{"compound": "In₃MoZr₄", "space_group": "P4/mmm", "system": "point defect Ta_Zr (13-fold site), 1 of 16 replaced", "method": "OFR2", "remark": "doubtful: it includes the strain energy of another functional's geometry", "energy of substitution [eV]": 0.35}
{"compound": "Sn₄Zn₂Sr₃", "system": "(110)-oriented film, slab thickness of about 9 Å, indexed in the ordered cell, Sn atoms nearest the surface replaced with Ge", "method": "DFT-r2SCAN", "computed band gap [eV]": 0.00}
{"compound": "Hf4Ti2Al3C3", "space_group": "C2/c", "system": "neutral Al vacancy (site 2 of 2), 24-atom cell, from the pure elements", "method": "DFT-r2SCAN", "defect formation enthalpy ΔHf [eV]": 2.88}
{"compound": "tetragonal strontium titanate", "space_group": "I4/mcm", "system": "point defect Zr_Sr, 1 of 8 replaced", "experiment": "undoped SrTiO3 (I4/mcm): band gap 3.2 eV (single crystal, 4.2 K, spectroscopic ellipsometry)", "method": "r²SCAN+D3(BJ)", "computed largest eigenvalue gap in the neighborhood of the Fermi level [eV]": 2.971, "computed energy gap between occupied and unoccupied states [eV]": 0.000}